First-principles data

pyrochlore Ti2Y2O7 by SCAN -> formation energy -3.7 eV atom⁻¹; vs experiment: formation enthalpy = -3870 kJ/mol, or -3.65 eV/atom (powder, 298.15 K, oxide melt solution calorimetry)
K2MgC2O6 [R-3m] by optB88-vdW -> calculated minimum vertical gap between the valence and conduction bands 4.11 eV
rocksalt RbCl by LAK -> unit cell dimension a 6.546 angstrom; vs experiment: a = 6.581 Å (298 K)
tetragonal Cd3P2 by revPBE -> unit cell dimension a 8.946 angstrom, c lattice constant 12.578 angstrom; vs experiment: a = 8.76, c = 12.31 Å (tetragonal)